Calculated properties

Formula	Space group	Case	Functional	Remark	Result	experiment
TiNiCu2Al8	P422	-	SevenNet-l3i5 (machine-learned potential)	-	volume 15.5 Å³ per atom	-
Ge<sub>2</sub>NiPt<sub>3</sub>Si<sub>2</sub>	Pm	under biaxial strain of +0.8% in the (010) plane	SevenNet-0 (machine-learned potential)	-	energy relative to the unstrained cell 0.465 meV/atom; mean in-plane stress, positive in tension 0.627 GPa	-
In2GaAsSb2	Imm2	+2.4% biaxial strain in the (010) plane	DFT-r2SCAN	-	longest distance from In to its first shell of neighbours 2.851 Å; strain normal to the (010) plane -1.363 %	-
Co<sub>6</sub>Ga<sub>2</sub>Mn<sub>3</sub>Si	I4/mmm	under biaxial strain of -1% in the (001) plane	DFT-PBEsol	-	lattice constant a 3.917 Å; lattice constant c 17.11 Å; density 8.677 g/cm³; mean distance to the nearest neighbour 2.405 Å; shortest distance from Ga to its first shell of neighbours 2.434 Å; longest distance from Ga to its first shell of neighbours 2.452 Å	-
NaS<sub>2</sub>Yb	R-3m	uniaxial strain ∥ [0001]: -1%	LAK	-	volume 21.8 Å³ per atom	unstrained NaS2Yb (R-3m): volume = 21.68 Å³/atom (293 K, diffraction)
TiTaO4	I-4m2	-	DFT-PBE	-	volume 12.7 Å³ per atom	-
ordered Ta<sub>0.25</sub>Nb<sub>0.75</sub>WMo	Cm	uniaxial strain ∥ [100]: +3%	DFT-r2SCAN	doubtful: the k-mesh, or the interpolation on it, may be too coarse	density of states within about 0.4 eV of the Fermi level 0.543 states/eV per atom	-
S<sub>4</sub>Se<sub>4</sub>W<sub>3</sub>Zr	P-6m2	-	PBE+D3(BJ)	-	lattice constant a 3.278 Å; lattice constant c 25.04 Å; density 7.745 g/cm³; mean distance to the nearest neighbour 2.512 Å; shortest distance from W to its first shell of neighbours 2.435 Å; longest distance from W to its first shell of neighbours 2.535 Å	-
ZrGe3O8	P2/c	P2/c order with 25% unlike pairs	DFT-PBE	-	calculated band gap 2.75 eV	-
SrPbNb2O6	P4/mmm	-	vdW-DF-cx	-	formation energy -2.70 eV per atom	-
Cu<sub>3</sub>In<sub>5</sub>SbSn<sub>3</sub>	Amm2	[010] axis strained by +1.6%, remaining dimensions unchanged	DFT-PBEsol	-	density of states within about 0.4 eV of the Fermi level 0.418 states/eV per atom; energy relative to the unstrained cell 1.201 meV/atom; uniaxial stress, positive in tension 1.136 GPa	-
BPS<sub>4</sub> (boron thiophosphate)	I222	under biaxial strain of +3.6% in the (001) plane	HSE06@PBE	-	calculated smallest direct gap 3.251 eV	unstrained BPS4 (alloy, Ibam): band gap = 3.3 eV (UV-vis-NIR spectroscopy)
Bi-IV	Cmce	+1.5% biaxial strain in the (100) plane, other dimensions held	DFT-PBEsol	-	mean distance to the nearest neighbour 3.317 Å; shortest distance from Bi to its first shell of neighbours 3.266 Å; longest distance from Bi to its first shell of neighbours 3.681 Å	-
ordered Mg<sub>0.25</sub>Cd<sub>0.75</sub>S<sub>0.5</sub>Se<sub>0.5</sub>	Amm2	under biaxial strain of +1.2% in the (010) plane	DFT-HSE06	-	calculated band gap 2.14 eV	-
ordered Ge<sub>0.75</sub>Si<sub>0.25</sub>O<sub>2</sub>	P2/m	-	optB86b-vdW	doubtful: it includes the strain energy of another functional's geometry	formation energy -2.05 eV per atom	-
SnSi7	Pm	+1.5% biaxial strain in the (100) plane	revPBE	doubtful: it includes the strain energy of another functional's geometry	energy relative to the unstrained cell 2.009 meV/atom	-
SiO2	C2/c	-1.5% biaxial strain in the (001) plane	PBE+D3	doubtful	hole mass (harmonic mean over directions) 5.162 m_e	-
Cl<sub>4</sub>Na<sub>2</sub>Ni	I4<sub>1</sub>/amd	-	DFT-PBEsol	-	volume 22.6 Å³ per atom	-
In<sub>4</sub>N<sub>5</sub>Y	I4/mmm	at the lattice parameters of YSc<sub>4</sub>N<sub>5</sub>	AM05	-	calculated smallest direct gap 0.701 eV	-
Li4ZnCd3As4	P-43m	at 6 GPa	DFT-HSE06	-	calculated band gap 1.22 eV	-
HfGeO<sub>4</sub> (hafnium germanate)	P-42<sub>1</sub>m	-	DFT-PBE	-	static dielectric constant 25.3	-
Al<sub>7</sub>Co<sub>2</sub>Ni<sub>5</sub>	P2/m	under biaxial strain of +2.4% in the (010) plane	MACE-MPA-0 (machine-learned potential)	-	volume 12.1 Å³ per atom	-
C14 Mg<sub>2</sub>Sr	-	-	PET-OMAD-S (machine-learned potential)	-	formation energy -0.11 eV per atom	formation enthalpy = -21.4 kJ/mol
ordered Sc<sub>0.5</sub>Ga<sub>0.5</sub>N	P3m1	5 GPa	revPBE	-	hole mass (harmonic mean over directions) 2.253 m_e	-
ordered InGa<sub>0.5</sub>Al<sub>0.5</sub>O<sub>3</sub>	P-6m2	-	DFT-PBE	-	lowest optical phonon at the zone centre (negative if imaginary) 85.54 cm⁻¹	-
cubic vanadium(III) nitride	-	-	DFT-PBEsol	-	density of states within about 0.2 eV of the Fermi level 0.800 states/eV per atom; mean Fermi velocity 4.526 10⁵ m/s; shear modulus (Hill average) 177.6 GPa; Young's modulus (Hill average) 454.7 GPa; elastic constant C12 169.9 GPa; elastic constant C44 136.1 GPa	shear modulus = 159 GPa (isotropic average), Young's modulus = 357 GPa (NaCl type); VN (Fm-3m): C12 = 135 GPa (film, line-focus acoustic microscopy); VN (cubic, Fm-3m): C44 = 138 GPa (epitaxial single-crystal film on MgO(001), 1.2 um thick, SAW velocity directional variation)
ordered SnSe<sub>0.25</sub>Te<sub>0.75</sub>	P4/mmm	-	DFT-PBEsol	-	lowest optical phonon at the zone centre (negative if imaginary) -48.63 cm⁻¹	-
8H-carborundum	-	under biaxial strain of -1.5% in the (10-10) plane	EDIP (force field)	-	energy relative to the unstrained cell 7.298 meV/atom; mean in-plane stress, positive in tension -7.633 GPa	-
ordered Si<sub>0.5</sub>Sn<sub>0.5</sub>	Pmma	under biaxial strain of -1.6% in the (001) plane	DFT (LDA)	doubtful	lowest optical phonon at the zone centre (negative if imaginary) 50.49 cm⁻¹	-
MoO<sub>8</sub>V<sub>3</sub>	C2/m	under biaxial strain of -1.5% in the (001) plane	DFT-HSE06	-	calculated band gap 0.00 eV	-
C<sub>5</sub>Ta<sub>4</sub>V	R-3m	-	PET-OMAD-S (machine-learned potential)	-	elastic constant C44 215.0 GPa	-
WSiC2	P3m1	-	PW91	doubtful: it includes the strain energy of another functional's geometry	formation energy 0.22 eV per atom	-